DFT (r2SCAN) predicts that Cd4HgSeTe4 (Cm) has a ΔHf of -0.52 eV atom⁻¹.

rVV10 gives cubic Mn₅Ge₃ (Im-3m) a ΔHf of 0.06 eV atom⁻¹.

DFT (PBEsol) gives orthorhombic KIO₂F₂ (Pca2₁) a ΔHf of -1.56 eV atom⁻¹. In experiments on it, the formation enthalpy is -876.5 kJ/mol (298 K, solution calorimetry).

RPA@r2SCAN predicts that orthorhombic MgZnGa₂Al₂O₈ (Imm2) (remark: doubtful: it includes the strain energy of another functional's geometry) has a ΔHf of -2.71 eV atom⁻¹.

r2SCAN+rVV10 predicts that rhombohedral W₇Co₆ (R-3m) (remark: doubtful: it includes the strain energy of another functional's geometry) has a ΔHf of 0.07 eV atom⁻¹.

hybrid DFT (HSE06) gives TiV2Ir (F-43m) (remark: doubtful: it includes the strain energy of another functional's geometry) a ΔHf of -0.58 eV atom⁻¹.

DFT (r2SCAN) predicts that monoclinic MgGaVS₃Se (Cm) has a ΔHf of -1.03 eV atom⁻¹.

SevenNet-l3i5+D3(BJ) (machine-learned potential) predicts that orthorhombic Sc₂TiO₅ (Cmcm) has a ΔHf of -3.41 eV atom⁻¹.